First-principles data

DFT-PBE predicts that ErCoAl in Amm2 has a volume of 17.1 Å3/atom.
PET-MAD-S 1.6 (machine-learned potential) gives Au2CuSn in P4mm, tetragonal a volume of 17.9 Å3/atom.
Experimentally, Ga2O3 (C2/m) has a volume of 10.44 Å³/atom (273 K, diffraction). AM05 predicts that Ga2O3 in R3m, rhombohedral has a volume of 10.5 Å3/atom.
PET-OMat-S+D3(BJ) (machine-learned potential) gives Ga2AlN3 in P3m1, trigonal a volume of 11.1 Å3/atom.